DFT results

crystal  symmetry  case  method  result  measured
SrZnBi2 intermetallic  I4/mmm  (112) face  GGA-PBEsol  work function Φ 3.53 eV  -
CaBe2P2  P-3m1  -  TASK  theoretical VBM–CBM gap 1.45 eV  -
HfFeAl  Amm2  (111) surface  r²SCAN  surface energy σ 2.22 J m⁻²  -
ScVO$_2$(SeO$_3$)$_2$  P2$_1$/c, No. 14  -  HSE  volume 14.9 A^3/atom  volume = 13.42 Å³/atom (298 K, diffraction)
PbY$_2$O$_2$  I4/mmm, No. 139  -  r²SCAN+rVV10  bulk modulus K 69 GPa  -
SrLaInO$_4$(001) surface  Pca2$_1$, No. 29  -  r²SCAN  surface energy σ 1.02 J m⁻²  -
L12 Zr$_3$Al  -  -  linear response in r²SCAN  electron-phonon coupling constant λ (r2SCAN) 0.45  -
Sc2SnTe4  Pnma  temperature: 300, bands: hse06, carriers: holes, doping: 19  phonons at Γ and the response to a field (r²SCAN+rVV10)  ħω_po 14 meV  -
Ra2CuO2Cl  R-3m  -  r²SCAN+U+rVV10  volume 26.7 A^3/atom  -
Bi$_2$Ga$_4$O$_9$  P2$_1$2$_1$2, No. 18  temperature: 900, bands: hse06, carriers: electrons, doping: 19  derived from AMSET without the carriers' screening of phonons (r²SCAN's bands fitted to HSE06's, with spin-orbit coupling), and from the phonons' Boltzmann equation (r²SCAN)  peak n-type ZT at 900 K with the lattice thermal conductivity scaled from 300 K 0.1755  -
CuMgInTe3  Cc  -  HSE  volume 31.7 A^3/atom  -
ScTi2Al5  I4/mmm  -  r²SCAN  magnetic moment 0.00 μ_B/atom  -
TaVGeC  P-3m1  -  r²SCAN  volume 13.0 A^3/atom  -
ScTi$_2$Ga$_4$  I4/mmm, No. 139  -  r²SCAN  volume 16.8 A^3/atom  -
TlTeS  P1  -  HSE06 with spin-orbit coupling  fraction of the CBM spin texture along a single axis (HSE06) 63 %; spin splitting at the bottom of the conduction band with the HSE06 hybrid functional 7 meV; E$_g$ (HSE06+SOC) 1.20 eV; proportion of spin along one axis at the top of the valence band (HSE06 functional) 99 %; HSE06 spin splitting at the valence band maximum 71 meV; linear spin-splitting coefficient at the valence band maximum (HSE06) 0.59 eV Å  -
kesterite Ag2ZnGeS4  I-4  -  AMSET without the carriers' screening of phonons (r²SCAN's bands fitted to HSE06's, with spin-orbit coupling)  AMSET hole drift mobility at T = 600 K 6 cm²/(V s); peak thermoelectric power factor (PF) for holes calculated with AMSET at 600 K 10.9 μW/(cm K²); AMSET thermopower at 600 K for 10¹⁹ cm⁻³ hole doping 497 μV/K; maximum p-type thermoelectric figure of merit at 600 K (assumed κ$_L$) 0.46; AMSET hole mobility along the second-best axis at 600 K 6 cm²/(V s); inverse hole lifetime due to polar phonons in the impurity-free crystal at 600 K 191.1 per ps  -